Simulation summary

r2SCAN+rVV10 gives monoclinic YRuVO6 (space group Pc) a max. atomic moment of 0.90 μB, a saturation magnetization of 0.00 T and a spin polarization ratio at the Fermi energy (absolute value) of 0.00 %. r2SCAN+rVV10 predicts that CuMoS2 (space group P21/c) has a volume per atom of 16.3 Å^3/atom. HSE06 predicts that triclinic Ag2MnCl5 (space group P1) has a computed E_gap of 1.79 eV. r2SCAN+rVV10 gives monoclinic Zn2OS (space group P2_1) a volume per atom of 15.6 Å^3/atom. r2SCAN gives ScFe2Si2 (space group I4/mmm) a formation enthalpy of -0.54 eV per atom. r2SCAN+U predicts that orthorhombic W5O12 (space group Pbcn) has a crystal density of 5.90 g/cm^3. r2SCAN+rVV10 predicts that triclinic C21N (space group P-1) has a volume per atom of 8.6 Å^3/atom. r2SCAN+rVV10 gives monoclinic Nb2MoO7 (space group C2/c) a volume per atom of 11.7 Å^3/atom. r2SCAN gives Sr3Y2P4 (space group C2/m) a crystal density of 3.77 g/cm^3, an energy above the lowest-energy combination of other phases of 50 meV/atom, an energy of cohesion of 4.50 eV per atom and a density of states at the Fermi energy of 0.04 per eV per atom. r2SCAN predicts that orthorhombic ZnHf2O5 (space group Cmcm) has a formation enthalpy of -3.18 eV per atom. r2SCAN+U gives norbergite-type Fe3BO6 a max. atomic moment of 3.89 μB, a saturation magnetization of 0.00 T and a FM stabilisation energy against the most favourable competing order of -199 meV per magnetic atom. r2SCAN predicts that hexagonal Sc3MoN5 (space group P6_3/mmc) has a crystal density of 4.73 g/cm^3, an energy above the lowest-energy combination of other phases of 235 meV/atom, an energy of cohesion of 6.00 eV per atom and a density of states at the Fermi energy of 0.28 per eV per atom. r2SCAN+rVV10 predicts that monoclinic Y2Cu2MgS5 (space group C2/m) has a volume per atom of 18.3 Å^3/atom. r2SCAN gives monoclinic Hf2Se5 (space group P2_1/m) a volume per atom of 25.6 Å^3/atom. r2SCAN gives trigonal Ga2AlB3 (space group P-3) a crystal density of 4.53 g/cm^3, an energy above the lowest-energy combination of other phases of 164 meV/atom and a density of states at the Fermi energy of 0.20 per eV per atom. PBEsol gives triclinic Be2Nb2O7 (space group P-1) a net spin moment of 0.00 Bohr magnetons per atom. r2SCAN+rVV10 gives tetragonal ZrMoO5 (space group I4/mmm) a formation enthalpy of -2.63 eV per atom. r2SCAN+U gives monoclinic V5SiO12 (space group P2/m) a formation enthalpy of -2.52 eV per atom. r2SCAN predicts that orthorhombic Zn2Ti3O8 (space group Cmce) has a formation enthalpy of -2.71 eV per atom. r2SCAN+rVV10 predicts that monoclinic WFeBi2 (space group Cm) has a volume per atom of 24.7 Å^3/atom. r2SCAN predicts that monoclinic FeCo4Ge (space group C2/m) has a formation enthalpy of -0.05 eV per atom. r2SCAN gives hexagonal Laves phase zirconium dialuminide a volume per atom of 17.6 Å^3/atom. Measurements on CrPt (CuAuI type, P4/mmm) find an ordered moment of 2.24 μB (for Cr, 300 K, atomically ordered). r2SCAN predicts that L10 CrPt has a max. atomic moment of 3.06 μB, a saturation magnetization of 0.00 T, a spin polarization ratio at the Fermi energy (absolute value) of 0.00 % and a FM stabilisation energy against the most favourable competing order of -429 meV per magnetic atom. In the lab, LiCrO2 (R-3m) shows an ordered moment of 2.68 μB (for Cr, neutron diffraction). r2SCAN+U predicts that trigonal lithium chromium oxide (LiCrO2) (space group P-3m1) has a max. atomic moment of 2.39 μB, a saturation magnetization of 0.00 T and a FM stabilisation energy against the most favourable competing order of -82.2 meV per magnetic atom.